DFT results

compound; space group; system; theory; remark; result; lab value
rock-salt NaBr(110) surface; -; 12.5-Å-thick slab; PBE; -; electron affinity χ 2.27 eV; NaBr (Fm-3m): electron affinity = 0.4 eV (experimental parameter quoted from the review by Poole et al.)
Cd2HgSeTe2; P3m1; (11-20) surface, 9.0 Å film; LDA; doubtful: it includes the strain energy of another functional's geometry; E_surf 0.37 J m-2; -
Mg2CdZn2S5; R3m; (11-20) surface, 3.9 Å film; HSEsol; -; electron affinity χ 3.24 eV; -
HfTiZr₂O₈; C222, no. 21; neutral vacant O site (next to 1 Hf, 1 Ti and 1 Zr), 36-atom supercell, referenced to the pure elements; PBEsol; -; formation energy 6.03 eV; -
ordered CdTe₀.₅Se₀.₅; P-4m2, no. 115; -; bond-order (force field); -; "highest Γ-point phonon frequency of the simulation cell 218.4 cm^-1; enthalpy of mixing ΔH_mix from the F-43m end members CdSe and CdTe 8.488 meV per atom"; -
ordered Ga₀.₅Al₀.₅N(11-20) surface; R3m, no. 160; 4.7-Å-thick slab; r²SCAN; -; ionization energy 5.50 eV; -
clausthalite (PbSe); -; (001)-oriented surface, 12.5-Å-thick slab; PET-OMAD-S (machine-learned potential); -; E_surf 0.20 J m-2; -
HfTa₂NbC₄; I4/mmm, no. 139; -; PBEsol; -; density of states N(E) averaged over approximately EF ± 0.4 eV 0.290 states/eV per atom; -
BaSrZrTiO₆; F-43m, no. 216; -; PBE+U; -; me* 0.62 m_e; -
In2GaAs3; I-4m2; (100) surface, 8.4 Å film; vdW-DF; doubtful: it includes the strain energy of another functional's geometry; E_surf 0.49 J m-2; -
Al₂BN₃(100) surface; Cmc2₁, no. 36; 4.5-Å-thick slab; LDA; -; electron affinity χ 3.08 eV; -
CrIrCoPb(110) surface; F-43m, no. 216; 4.5-Å-thick slab; PBE; doubtful: the run may have ended in a false, metastable or unconverged electronic or spin state; magnetization M 0.19 μB/atom; -
KSbS₂(001) surface; C2/c, no. 15; 5.8-Å-thick slab; PBEsol; -; E_surf 0.18 J m-2; -
Al₂Cu; Cmcm, no. 63; -; PBEsol; -; density of states N(E) averaged over approximately EF ± 0.2 eV 0.353 states/eV per atom; -
ordered InSe₀.₅S₀.₅; R3m, no. 160; 2D sheet, 4-layer slab; PBE+D3(BJ); -; cleaving energy 0.30 J m-2; -
ordered Sn₀.₇₅Si₀.₂₅S₂; -; Bi atom occupying a Sn lattice site (site 2 of 2) in a sheet, 1-in-6 replacement; PBEsol; -; energy of substitution 1.29 eV; -